Simulation summary

VSn3S7Se (P3m1) / rev-vdW-DF2 / V/N 22.2 Å3/atom
GeSi3 (P2/m), +2.4% biaxial strain in the (001) plane / DFT-PBEsol / V/N 21.5 Å3/atom
In$_8$Te$_2$Se$_5$S, 2D sheet, uniaxial strain of -1.5% in the sheet plane, transverse to the shortest primitive vector / HSE06@PBE / computed minimum direct band gap 2.337 eV
InGaTe2 (P-3m1) / PET-OMAD-S+D3(BJ) (machine-learned potential) / V/N 30.3 Å3/atom
MnCd$_4$S$_5$ (#160), ε$_{biax}$ = -2% in the (0001) plane / WC / net magnetization 0.50 μ_B/atom
AlN, ε$_{biax}$ = +1.5% in the (0001) plane / PET-MAD-S 1.6 (machine-learned potential) / V/N 10.6 Å3/atom; vs expt.: unstrained AlN (P63mc): volume = 10.43 Å³/atom (diffraction)
InAuNi$_2$Sb (#156) / DFT-r2SCAN / computed energy gap 0.00 eV
WZnO$_4$ (#216), constrained to the ZnTeO$_4$ lattice / DFT-PBE / computed minimum direct band gap 4.931 eV
elpasolite BiNaCs$_2$Br$_6$ / DFT-PBE / computed energy gap 3.01 eV
ScLa$_3$O$_6$ (#146) / MACE-MPA-0 (machine-learned potential) / bulk modulus K 95 GPa
Bi$_2$Tl (#191) / PET-OMAD-S (machine-learned potential) / C$_{44}$ 7.81 GPa / Poisson's ratio (Voigt–Reuss–Hill average) 0.396 / longitudinal wave speed c$_L$ in a polycrystal 2.263 km/s / S-wave velocity of the polycrystalline material 0.938 km/s / Θ$_D$ (elastic) 101.2 K; vs expt.: Debye temperature = 104 K (hexagonal AlB2-type, ceramic, calorimetric, relaxation calorimetry)
InTe (P63/mmc) / PBE+D3(BJ) / V/N 29.9 Å3/atom; vs expt.: InTe (Fm-3m): volume = 29.22 Å³/atom (diffraction)
SnAgEr (#216) / SevenNet-0 (machine-learned potential) / formation enthalpy -0.53 eV/atom
WSeTe (#36) / DFT-PBE (remark: doubtful: it includes the strain energy of another functional's geometry) / energy difference ΔE with respect to the Pnnm ordered configuration 14.16 meV/atom
Mo$_2$Nb (#164) / DFT-PBEsol / bulk modulus K 248 GPa
ZrSnS4 (P2/m), -2% uniaxial strain along [001] / DFT (LDA) / energy difference ΔE with respect to the unstrained lattice 2.841 meV/atom / uniaxial stress σ (positive in tension) -1.974 GPa
Pb$_2$Al$_2$MnRe (#115) / DFT-PBE / density of states within about 0.2 eV of the Fermi energy 0.363 states/eV per atom / spin polarization P close to the Fermi level -32.51 % / maximum spin magnetic moment on a single atom 2.788 μB
PdNiSi2 (Pmn21), -1.5% uniaxial strain along [010] / DFT-PBE / a 3.441 Å / cell length b 5.354 Å / cell length c 5.922 Å / crystallographic density D$_x$ 6.737 g/cc / mean distance to the closest neighbouring atom 2.355 Å / shortest bond length from Ni to its first coordination sphere 2.362 Å
MnFeNi6 (P4/mmm) / DFT-PBEsol / net magnetization 1.20 μ_B/atom
SnO2 (Fd-3m) / WC (remark: doubtful) / hole effective mass (harmonic mean over directions) 3.015 mₑ
YScO$_3$ (#161) / DFT-PBE (remark: doubtful) / hole effective mass (harmonic mean over directions) 3.124 mₑ
MoSSe (#164), ε$_{biax}$ = -1.5% in the (0001) plane / HSE06@PBE / computed minimum direct band gap 2.387 eV
MoVTiSi$_6$ (#3) / DFT-r2SCAN / crystallographic density D$_x$ 5.049 g/cc / mean distance to the closest neighbouring atom 2.499 Å / a 4.624 Å / cell length b 6.414 Å / cell length c 4.641 Å / angle between the a and c axes of the conventional cell 119.8 degrees
LaSc2YO6 (R32) / DFT (LDA) / computed energy gap 3.84 eV